DFT results

spinel Co3S4 by OFR2 → lattice constant a 9.323 angstrom [expt.: a = 9.42 Å (H1_1 (spinel type), diffraction)]
demicheleite-(I) (BiSI) (Pnma) by rVV10 → lattice constant a 8.639 angstrom, cell length b 4.233 angstrom, unit-cell parameter c 10.479 angstrom [expt.: a = 8.516, b = 4.176, c = 10.264 Å (powder, 300 K, synchrotron XRD, on the paper's own axes)]
tetragonal F2HK by revPBE → lattice constant a 5.913 angstrom, unit-cell parameter c 7.160 angstrom [expt.: a = 5.668, c = 6.801 Å (X-ray diffraction)]
Br5Nb (P-1) by optB86b-vdW → lattice constant a 6.482 angstrom, cell length b 7.064 angstrom, unit-cell parameter c 9.610 angstrom, lattice angle α 108.95 °, β 90.88 °, interaxial angle gamma 116.16 °
O11Pb2Se2V2 (P-1) by HSE06+D3 → lattice constant a 6.783 angstrom, cell length b 7.136 angstrom, unit-cell parameter c 9.766 angstrom, lattice angle α 96.98 °, β 93.09 °, interaxial angle gamma 95.61 °
α-NiS (P63/mmc) by revPBE → lattice constant a 3.481 angstrom, unit-cell parameter c 5.269 angstrom [expt.: a = 3.443, c = 5.362 Å (β, NiAs type, quenched from 600 °C, X-ray powder diffraction)]
1T-S2Zr by rVV10 → lattice constant a 3.705 angstrom, unit-cell parameter c 5.823 angstrom [expt.: a = 3.662 Å (hexagonal)]
K2O4W (C2/m) by SCAN → lattice constant a 12.299 angstrom, cell length b 6.048 angstrom, unit-cell parameter c 7.505 angstrom, β 115.83 ° [expt.: a = 12.39, b = 6.105, c = 7.56 Å (crystal structure determination, on the paper's own axes)]
C15 ScAl2 (Fd-3m) by DFT (PBEsol) → lattice constant a 7.529 angstrom [expt.: a = 7.579 Å (MgCu2 type)]
RbBi2 (Fd-3m) by HSEsol → lattice constant a 9.517 angstrom [expt.: a = 9.601 Å (C15 Cu2Mg type)]
CuMnO2 (C2/m) by revTPSS → lattice constant a 5.519 angstrom, cell length b 2.867 angstrom, unit-cell parameter c 5.899 angstrom, β 103.14 ° [expt.: a = 5.592, b = 2.883, c = 5.892 Å (on the paper's own axes)]
B6Ba2H4O13 (P2_1) by BLYP → lattice constant a 7.049 angstrom, cell length b 8.870 angstrom, unit-cell parameter c 8.715 angstrom, β 101.01 °
vacancy-ordered double perovskite Br6Rb2Sn (Fm-3m) by vdW-DF-cx → lattice constant a 10.644 angstrom [expt.: a = 10.6 Å (J1_1 (K2PtCl6 type), diffraction)]
delafossite CoO2Pd (R-3m) by PBE+U → lattice constant a 2.866 angstrom, unit-cell parameter c 17.835 angstrom [expt.: a = 2.83, c = 17.73 Å (3R delafossite, 300 K)]
danburite (B2CaO8Si2) by PBE0 → lattice constant a 8.072 angstrom, cell length b 7.734 angstrom, unit-cell parameter c 8.776 angstrom [expt.: a = 8.037, b = 7.722, c = 8.757 Å (298 K, diffraction, on the paper's own axes)]
AlLa (Cmcm) by AM05 → lattice constant a 9.367 angstrom, cell length b 7.686 angstrom, unit-cell parameter c 5.662 angstrom
BLi3O3 (P2_1/c) by HSE06 hybrid DFT → lattice constant a 3.254 angstrom, cell length b 9.127 angstrom, unit-cell parameter c 8.288 angstrom, β 101.31 °
Au2Ge2La (I4/mmm) by r2SCAN meta-GGA → lattice constant a 4.476 angstrom, unit-cell parameter c 10.470 angstrom [expt.: a = 4.422, c = 10.45 Å (ThCr2Si2-type tetragonal, 300 K, powder XRD)]
antifluorite K2O (Fm-3m) by DFT (PBE) → lattice constant a 6.479 angstrom [expt.: a = 6.44 Å (fluorite, X-ray diffraction)]
chalcopyrite AgInSe2 by BEEF-vdW → lattice constant a 6.282 angstrom, unit-cell parameter c 12.108 angstrom [expt.: a = 6.091, c = 11.712 Å (chalcopyrite)]
Ag5IO6 (R-3c) by PBE+D3 → lattice constant a 5.896 angstrom, unit-cell parameter c 32.815 angstrom [expt.: a = 5.937, c = 32.147 Å (diffraction)]
CCs2O3 (P2_1/c) by LAK → lattice constant a 6.186 angstrom, cell length b 10.441 angstrom, unit-cell parameter c 7.927 angstrom, β 96.95 °
K3NaSe8Sn3 (P4/nbm) by r2SCAN+rVV10 → lattice constant a 8.100 angstrom, unit-cell parameter c 13.712 angstrom
CaCu5-type LaNi5 (P6/mmm) by rev-vdW-DF2 → lattice constant a 4.966 angstrom, unit-cell parameter c 3.956 angstrom [expt.: a = 5.013, c = 3.976 Å (CaCu5 type)]
rhombohedral BiFeO3 (R3c) by HSE06 hybrid DFT → lattice constant a 5.578 angstrom, unit-cell parameter c 13.973 angstrom [expt.: a = 5.572, c = 13.835 Å (10 K, diffraction)]
K2SO4 (Pnma) by optB88-vdW → lattice constant a 7.441 angstrom, cell length b 5.733 angstrom, unit-cell parameter c 10.029 angstrom [expt.: a = 7.489, b = 10.073, c = 5.763 Å (orthorhombic beta-K2SO4 (olivine type), powder X-ray diffraction, on the paper's own axes)]
double hexagonal close-packed La by BEEF-vdW → lattice constant a 3.782 angstrom, unit-cell parameter c 12.121 angstrom [expt.: a = 3.75 Å (hexagonal)]
CdI2-type I2Mn by BEEF-vdW → lattice constant a 4.215 angstrom, unit-cell parameter c 7.274 angstrom [expt.: a = 4.168, c = 6.834 Å (hexagonal)]
B4Y (P4/mbm) by r2SCAN+D3 → lattice constant a 7.077 angstrom, unit-cell parameter c 4.002 angstrom [expt.: a = 7.09, c = 4.01 Å (tetragonal D1e)]
BaSO4 (Pnma) by PBE+D3 → lattice constant a 8.896 angstrom, cell length b 5.483 angstrom, unit-cell parameter c 7.185 angstrom [expt.: a = 8.884, b = 5.457, c = 7.157 Å (diffraction, on the paper's own axes)]
chalcopyrite AgGaS2 (I-42d) by vdW-DF3-opt2 → lattice constant a 5.741 angstrom, unit-cell parameter c 10.463 angstrom [expt.: a = 5.755 Å]
RbSb (P212121) by r2SCAN meta-GGA → lattice constant a 7.263 angstrom, cell length b 7.412 angstrom, unit-cell parameter c 12.919 angstrom [expt.: a = 7.197, b = 7.315, c = 12.815 Å (diffraction, on the paper's own axes)]